First-principles data

Compound & Space group & Case & Functional & Remark & Result & experiment \\
\hline
ScGa2AlO6 & R3 & -1.5% biaxial strain in the (0001) plane & HSEsol & - & theoretical lowest direct bandgap 5.644 eV & - \\
Cu3Ga2AlO6 & C2/m & - & SevenNet-0 (machine-learned potential) & - & mean atomic volume 11.0 Å³ per atom & - \\
Co$_{3}$Ge$_{2}$SiTi$_{3}$ & P-6, hexagonal & - & WC & - & DOS within ~0.2 eV of E$_{F}$ 0.772 states/eV per atom & - \\
ordered Na$_{0.5}$Li$_{0.5}$BH$_{4}$ & Amm2, orthorhombic & - & DFT-PBEsol & - & electron effective mass m* 1.01 mₑ & - \\
ordered Hg$_{0.5}$Zn$_{0.5}$Te & P-4m2, tetragonal & biaxial ε$_{∥}$ = +3%, (110) plane & DFT-PBE & without LO-TO splitting & maximum zone-center phonon frequency (no LO-TO splitting) 158 1/cm & - \\
Sn4SiGeP8 & Pm & - & DFT-r2SCAN & - & mean first-shell distance ⟨R⟩ for the P site 2.438 Å & - \\
WMoSSe3 & P3m1 & -0.75% biaxial strain in the (0001) plane & GW (G0W0 from PBE) & - & theoretical bandgap energy 1.16 eV & - \\
ordered In$_{0.75}$Al$_{0.25}$As & R3m, rhombohedral & - & DFT-PBE & - & cell parameter a 4.294 Å; unit-cell parameter c 42.11 Å; mass density 4.971 g/cm3; average nearest-neighbor distance ⟨d$_{NN}$⟩ 2.599 Å; smallest first-neighbour distance of arsenic 2.477 Å; longest As–X distance (X = first-shell neighbor) 2.688 Å & - \\
Mg$_{5}$O$_{6}$Zn & C2/m, monoclinic & - & DFT-PBE & - & mean atomic volume 9.7 Å³ per atom & - \\
GeNiSi & F-43m, cubic & - & PET-MAD-S 1.6 (machine-learned potential) & - & mean atomic volume 14.1 Å³ per atom & - \\
MoO$_{9}$W$_{2}$ & P-3m1, trigonal & biaxial ε$_{∥}$ = +0.75%, (0001) plane & DFT-PBEsol & - & cell parameter a 5.409 Å; unit-cell parameter c 6.514 Å; mass density 6.112 g/cm3; average nearest-neighbor distance ⟨d$_{NN}$⟩ 1.900 Å; smallest first-neighbour distance of molybdenum 1.897 Å; longest Mo–X distance (X = first-shell neighbor) 1.897 Å & - \\
Fe$_{2}$O$_{4}$Sc & I4$_{1}$/a, tetragonal & - & PBE+U & - & cell parameter a 5.539 Å; unit-cell parameter c 9.896 Å & - \\
ordered Ga$_{0.25}$Al$_{0.75}$N & P-43m, cubic & - & PBE+D3 & - & hole effective mass (harmonic mean over directions) 0.634 mₑ & - \\
BeSeTeZn & P3m1, trigonal & - & DFT-PBEsol & - & E$_{f}$ -0.44 eV per atom & - \\
ordered Ba$_{0.5}$Sr$_{0.5}$TiO$_{3}$ & Amm2, orthorhombic & -4.5% axial strain in the [001] direction & WC & - & theoretical bandgap energy 1.57 eV & Ba0.5Sr0.5TiO3 (alloy, Pm-3m): optical gap 3.96 eV (film) \\
orthorhombic tungsten diphosphide & - & biaxial ε$_{∥}$ = +0.5%, (100) plane & DFT-PBE & - & longest P–X distance (X = first-shell neighbor) 2.176 Å; (100) out-of-plane strain -0.318 % & - \\
C$_{2}$Ge$_{5}$Pb & P3m1, trigonal & 8 GPa & DFT-PBEsol & doubtful: the k-mesh, or the interpolation on it, may be too coarse & DOS within ~0.2 eV of E$_{F}$ 0.226 states/eV per atom & - \\
Pb3Sn2TiO9 & Pm & -0.8% biaxial strain in the (001) plane & DFT-PBEsol & - & electron effective mass m* 0.43 mₑ & - \\
scheelite-type hafnium germanate & - & - & revPBE & - & mean atomic volume 10.8 Å³ per atom & volume 10.34 Å³/atom (diffraction) \\
CuIInP & I2$_{1}$2$_{1}$2$_{1}$, orthorhombic & biaxial ε$_{∥}$ = -1.5%, (100) plane & DFT-PBEsol & - & longest I–X distance (X = first-shell neighbor) 2.982 Å; (100) out-of-plane strain 1.929 % & - \\
ordered Sn$_{0.5}$Ge$_{0.5}$O$_{2}$ & Cmmm, orthorhombic & +1.6% [100] uniaxial strain, lateral dimensions fixed & DFT-PBE & without LO-TO splitting & maximum zone-center phonon frequency (no LO-TO splitting) 729 1/cm & - \\
GeSiO4 & Cmmm & - & DFT-PBEsol & - & mass density 5.239 g/cm3; average nearest-neighbor distance ⟨d$_{NN}$⟩ 1.815 Å & - \\
Li2Mg & Fd-3m & - & MACE-MPA-0 (machine-learned potential) & - & G$_{VRH}$ 10.67 GPa; aggregate Young's modulus Y (VRH) 27.41 GPa; elastic stiffness coefficient c$_{11}$ 33.33 GPa; elastic stiffness coefficient c$_{12}$ 15.12 GPa; elastic stiffness coefficient c$_{44}$ 11.86 GPa; ν$_{VRH}$ 0.284 & - \\
Br$_{2}$O$_{11}$Te$_{6}$ & Cmcm, orthorhombic & shear strain of +4.5% between the [001] and [010] directions & DFT-r2SCAN & - & electron effective mass m* 1.01 mₑ & - \\
BiSb$_{3}$Se$_{6}$ & - & free-standing 2D crystal & revPBE & - & ionisation energy 5.31 eV & - \\
ordered Ga$_{0.2}$Al$_{0.8}$Sb & Imm2, orthorhombic & -1% axial strain in the [010] direction & DFT-PBEsol & - & cell parameter a 4.362 Å; b 21.56 Å; unit-cell parameter c 6.180 Å; mass density 4.495 g/cm3; average nearest-neighbor distance ⟨d$_{NN}$⟩ 2.656 Å; smallest first-neighbour distance of aluminum 2.662 Å & - \\
KAlTi2O6 & P4/mmm & - & DFT-r2SCAN & - & E$_{f}$ -2.51 eV per atom & - \\
FeGeO$_{6}$PbTa & F-43m, cubic & - & WC & - & mean atomic volume 12.4 Å³ per atom & - \\
ordered Mg$_{0.4}$Cd$_{0.2}$Zn$_{0.4}$O & R3m, rhombohedral & biaxial ε$_{∥}$ = +1.5%, (10-10) plane & DFT-PBE & - & hole effective mass (harmonic mean over directions) 0.589 mₑ; strain-induced change in total energy 2.963 meV atom⁻¹; avg. in-plane stress (+ = tension) 2.582 GPa & - \\
tungsten disulfide (WS$_{2}$) & P6$_{3}$/mmc, hexagonal & biaxial ε$_{∥}$ = -1.2%, (0001) plane & optB86b-vdW & without LO-TO splitting & maximum zone-center phonon frequency (no LO-TO splitting) 438 1/cm & WS2 (P63/mmc): highest zone-centre phonon 438 cm⁻¹ (at 300 K, by infrared reflectance, on a pressed pellet) \\
CrMnP$_{2}$S$_{6}$ & C2, monoclinic & +1.5% biaxial (001) strain at constant perpendicular cell length & vdW-DF & - & magnetic moment 0.82 μB/atom & - \\
K2Te & Fm-3m & - & GW (G0W0 from PBE) & - & theoretical bandgap energy 3.96 eV & - \\